copper [Fm-3m, no. 225] / PBE+D3(BJ) (remark: doubtful) / mean Fermi velocity: 11.00 10⁵ m/s
ordered In0.5Al0.5P0.5As0.5 [P3m1, no. 156], (0001) plane strained biaxially by -1.6% / GFN1-xTB (tight binding) (remark: without LO-TO splitting) / highest zone-center phonon: 414 cm⁻¹
Sr2TiSnO6 [I4/m, no. 87] / GGA-PBE / volume: 13.0 Å³ per atom
MgNi4S6 [R-3, no. 148], -0.5% uniaxial strain parallel to [0001] / r²SCAN / volume: 14.6 Å³ per atom
HfMoS4 [P-6m2] / r2SCAN+D3(BJ) (remark: doubtful) / density of states within about 0.2 eV of the Fermi level: 0.116 states/eV per atom
Cu6AlGe [Pmm2, no. 25] / SevenNet-l3i5 (machine-learned potential) / bulk modulus: 136 GPa
CuMnAs [Pmm2, no. 25], (001) plane strained biaxially by -0.5% / GGA-PBE / density of states within about 0.2 eV of the Fermi level: 0.639 states/eV per atom / spin polarisation near the Fermi level: 10.70 % / largest spin moment on one atom: 3.090 μB; vs experiment: CuMnAs (Pnma): ordered moment 4.3 μB (for Mn, give or take 0.2, at 6 K, by neutron diffraction, on a single crystal of Cu₀.₉₈Mn₀.₉₆As)
CdZnS2 [P63mc], +2% biaxial strain in the (10-10) plane, other dimensions held / LDA / calculated band gap: 1.25 eV
ordered Ta0.5Nb0.5Co2 [R-3m, no. 166], -2% uniaxial strain parallel to [1-100] / PET-OMat-S (machine-learned potential) / energy relative to the unstrained cell: 5.039 meV/atom / uniaxial stress, positive in tension: -6.410 GPa
Cd3SiS [P3m1] / GGA-PBEsol / density of states within about 0.2 eV of the Fermi level: 0.379 states/eV per atom
GaAl2BAs4 [Pm, no. 6] / GGA-PBE / formation energy: -0.20 eV per atom
ordered Zr0.25Hf0.75Si2 [Cm, no. 8], keeping the ZrTi3Si8 lattice / GGA-PBEsol / mean distance to the nearest neighbour: 2.501 Å / mean distance from the Hf site to its 10 nearest neighbours: 2.681 Å